Calculated properties

[HSEsol] MnBaF4 (Cmc2_1, orthorhombic): incompressibility = 61 GPa
[rVV10] beta-MoMgO4 (C2/m, monoclinic): heat of formation = -2.5 eV per atom; vs lab value: formation enthalpy = -2.384 eV/atom (298 K)
[DFT-r2SCAN] YAG (Al5Y3O12): ε(0) = 11; vs lab value: static permittivity = 10.6 (garnet, single crystal, 289 K, at 20.2 GHz)
[r2SCAN+rVV10] FeSiO3 (Pbca, orthorhombic): cell volume per atom = 11 Å^3/atom; vs lab value: volume = 10.94 Å³/atom (297 K, diffraction)
[vdW-DF2] Heusler Pd2HfAl (Fm-3m): cell volume per atom = 18 Å^3/atom
[BLYP] natisite-type TiLi2GeO5: heat of formation = -2.4 eV per atom
[DFT-PBEsol] Rh2S3 (Pbcn): lattice constant a = 8.418 angstrom, b-axis lattice constant = 5.963 angstrom, lattice constant c = 6.099 angstrom; vs lab value: a = 8.462, b = 5.985, c = 6.138 Å (diffraction, on the paper's own axes)
[BLYP] NaBO2 (R-3c, rhombohedral): cell volume per atom = 12 Å^3/atom; vs lab value: volume = 11.08 Å³/atom (diffraction)
[rev-vdW-DF2] NiLa3 (Pnma, orthorhombic): lattice constant a = 7.093 angstrom, b-axis lattice constant = 10.107 angstrom, lattice constant c = 6.518 angstrom
[G₀W₀@r2SCAN] livingstonite HgSb4S8, cell and ions relaxed in r2SCAN+rVV10: theoretical E_gap = 1.8 eV; vs lab value: band gap = 1.68 eV
[B3LYP] orthorhombic BaBr2: lattice constant a = 8.484 angstrom, b-axis lattice constant = 5.161 angstrom, lattice constant c = 10.206 angstrom; vs lab value: a = 8.276, b = 4.956, c = 9.919 Å (quoted from Brackett et al., on the paper's own axes)
[vdW-DF3-opt2] wurtzite InN (P63mc): isotropic shear modulus = 52.7 GPa, isotropic Young's modulus = 139 GPa, polycrystalline Poisson's ratio ν = 0.320, C11 = 206 GPa, C12 = 100 GPa, C13 = 82.5 GPa; vs lab value: C12 = 104 GPa (wurtzite, 300 K); InN (P63mc): C11 = 225 GPa (film, grazing-incidence inelastic x-ray scattering), C13 = 108 GPa (film, grazing-incidence inelastic x-ray scattering)
[vdW-DF3-opt2] triclinic TlSbS2: heat of formation = -0.4 eV per atom
[RPA] Tl2O (R-3m, rhombohedral), cell and ions relaxed in r2SCAN+rVV10: heat of formation = -0.7 eV per atom; vs lab value: formation enthalpy = -42.24 kcal/mol
[rev-vdW-DF2] Fe3Y (R-3m, rhombohedral): heat of formation = -0.1 eV per atom
[MS2] Au2Hf (I4/mmm, tetragonal): net magnetic moment μ = 0.0 μB per atom
[vdW-DF2] zinc-blende ZnSe (remark: without LO-TO splitting): highest Γ-point phonon frequency = 175 cm⁻¹; vs lab value: highest zone-centre phonon = 205 cm⁻¹ (zinc blende, powder, 300 K, Raman scattering)
[B3LYP] L12 AlZr3: net magnetic moment μ = 0.0 μB per atom
[revPBE] perovskite ScLaO3: lattice constant a = 5.873 angstrom, b-axis lattice constant = 8.203 angstrom, lattice constant c = 5.728 angstrom; vs lab value: a = 5.791, b = 8.095, c = 5.68 Å (diffraction, on the paper's own axes)
[DFT-r2SCAN] Bi2Ca (Cmcm, orthorhombic): crystal cohesive energy = 2.84 eV per atom
[HSE06+D3] orthorhombic I: theoretical Eg^dir = 2.14 eV; vs lab value: band gap = 1.3 eV
[r2SCANh] CdP4 (P21/c): heat of formation = -0.1 eV per atom
[HSE06+D3] InSb-I: ω_max(Γ) with LO-TO splitting = 200 cm⁻¹, LO phonon frequency at Γ = 200 cm⁻¹; vs lab value: zone-centre LO phonon = 200 cm⁻¹ (cubic)
[r2SCAN+D3] YGa2 (P6/mmm): cell volume per atom = 20 Å^3/atom; vs lab value: volume = 21.05 Å³/atom (diffraction)